Calculated properties

According to DFT (r2SCAN), the (0001) surface of La3Ni13B2 [P6/mmm] has a specific surface energy of 1.7 J/m2.

According to DFT (r2SCAN), monoclinic Mg2ZnS3 [No. 9] has a rigidity modulus of 25 GPa and a Young's modulus of 66 GPa.

Experimentally, As2Se3 (amorphous) has a density of 4.62 g/cm³ (290 K). Experimentally, As2Se3 (phase not stated) has a cohesive energy of 2.93 eV per atom (heats of formation). According to r2SCAN+rVV10, As2Se3 [C2/m] has a density of 5.31 g/cm³, a formation energy ΔE_cp relative to the most competing phases of 14 meV per atom and a crystal binding energy relative to isolated atoms of 2.97 eV per atom.

At the DFT (r2SCAN) level, Ag2CdSiTeS3 [Cm] shows a density of 4.98 g/cm³, a formation energy ΔE_cp relative to the most competing phases of 72 meV per atom and a crystal binding energy relative to isolated atoms of 3.29 eV per atom.

When AgGaTe2 (I-42d) is measured, the volume is 29.51 Å³/atom (diffraction). At the DFT (PBEsol) level, chalcopyrite AgGaTe2 shows a volume per atom of 30 Å3/atom.

At the isotropic Eliashberg theory in r2SCAN level, tetragonal Nb3Te2 [No. 139] shows a T_c obtained from the isotropic Eliashberg equations with the r²SCAN functional of 1.1 K.

At the PBEsol+DMFT at 600 K with a fixed double counting, paramagnetic level, Zr2Co17 [R-3m] shows a paramagnetic DMFT band gap of 0.0 eV, a DMFT mass renormalization of 2.03, a Sommerfeld coefficient γ per formula unit from DMFT of 304.8 mJ/(mol K²), a largest unscreened (instantaneous) local moment along one axis within DMFT of 1.63 Bohr magnetons and a largest long-lived local moment along one axis in paramagnetic DMFT of 0.86 Bohr magnetons.

According to r2SCAN, harmonic, cubic Au2ZrAl [No. 225] has a minimum optical phonon frequency at q = 0 (r2SCAN, imaginary given as negative) of 82 cm^-1, a highest zone-centre mode frequency from r²SCAN, neglecting LO–TO splitting of 196 cm^-1, a minimum r2SCAN phonon frequency at cell-doubling zone-boundary points (negative if imaginary) of -17 cm^-1, a frequency of the leading phonon instability in r²SCAN (negative, 0 if no mode is unstable) of -17 cm^-1 and a maximum phonon wavenumber at the r2SCAN level of 235 cm^-1.